formula; space group; case; functional; remark; result; experiment
Pd2Au2In3Sn; Amm2, orthorhombic; -; DFT (LDA); -; density of states within about 0.4 eV of the Fermi energy 0.340 states/eV per atom; -
ScIn2AlO6; R3, rhombohedral; P = 15 GPa; DFT-PBEsol; -; "lattice parameter along the a axis 5.183 Å; lattice parameter c 13.56 Å; D_calc 6.277 g/cc; avg. NN distance rNN 1.941 Å; shortest O–neighbor distance in the first coordination shell 1.871 Å; largest O–ligand distance in the first coordination shell 2.234 Å"; -
FeMo2; P-3m1, trigonal; P-3m1 ordering, 42% unlike pairs; MS2; -; "density of states within about 0.4 eV of the Fermi energy 0.786 states/eV per atom; spin polarisation near the Fermi level 13.07 %; maximum local spin moment 2.318 μB; energy relative to the P-3m1 ordering with 67% unlike pairs 23.04 meV/atom"; -
MnFe2Co; Pmmm, orthorhombic; -; MEAM (force field); without LO-TO splitting; maximum zone-center phonon frequency (no LO-TO splitting) 257 1/cm; -
Cu2NiSn; Amm2, orthorhombic; -; SevenNet-0 (machine-learned potential); -; mean atomic volume 13.8 Å3/atom; Cu2NiSn (Fm-3m): volume = 13.26 Å³/atom (diffraction)
CuPt2Al; P3m1, trigonal; P = 10 GPa; MACE-MPA-0 (machine-learned potential); -; mean atomic volume 13.8 Å3/atom; -
BiFeO3 (bismuth ferrite); C2/m, monoclinic; -; DFT-PBE; not the ground state; "density of states within about 0.4 eV of the Fermi energy 0.573 states/eV per atom; spin polarisation near the Fermi level -54.40 %; maximum local spin moment 3.028 μB"; BiFeO3 (R3c): ordered moment = 3.75 μB (for Fe)
zinc-blende GaN; F-43m; -; DFT-PBEsol; without LO-TO splitting; maximum zone-center phonon frequency (no LO-TO splitting) 534 1/cm; highest zone-centre phonon = 552 cm⁻¹
SrMgSeTe; R3m, rhombohedral; -; DFT-PBE; -; "stiffness matrix element C13 27.78 GPa; stiffness matrix element C33 76.14 GPa; stiffness matrix element C44 24.57 GPa"; -
Pr3Co9Pb3Si2; P-62m, hexagonal; -; DFT-PBE; -; "lattice parameter along the a axis 9.666 Å; lattice parameter c 3.495 Å"; -
Zr2CAl MAX phase; P63/mmc; -; DFT-PBE; -; density of states within about 0.2 eV of the Fermi energy 0.334 states/eV per atom; -
Ruddlesden–Popper Sr3Co2O5Cl2; -; +2% biaxial strain parallel to (001); DFT-PBEsol; doubtful; "maximum local spin moment 1.609 μB; elastic strain energy 5.072 meV/atom"; -